Computed values

Crystal	Symmetry	Case	Functional	Remark	Result	lab value
TlPbI3	Pm-3m	on the lattice of CsPbI3	DFT (PBE)	-	Poisson's ratio from the Hill-averaged bulk and shear moduli 0.333; longitudinal wave speed c_L in a polycrystal 1.996 km/s; polycrystalline transverse sound velocity 0.999 km/s; Debye temperature Θ_D from the average sound velocity 89.01 K	-
trigonal beryllium cadmium oxide (BeCd₃O₄)	P3m1, no. 156	-	MACE-MPA-0+D3(BJ) (machine-learned potential)	-	volume 14.0 Å³/atom	-
gamma-CuBr	F-43m	+0.8% uniaxial strain along [110]	PET-MAD-S 1.6 (machine-learned potential)	without LO-TO splitting	highest-frequency Γ mode without LO–TO splitting 137 cm⁻¹	unstrained CuBr (F-43m): highest zone-centre phonon 135 cm⁻¹ (77 K, inelastic neutron scattering)
monoclinic ordered Sc₀.₇₅In₀.₂₅N	P2₁/m, no. 11	-	rev-vdW-DF2	doubtful: it includes the strain energy of another functional's geometry	formation energy from the elements -1.54 eV/atom	-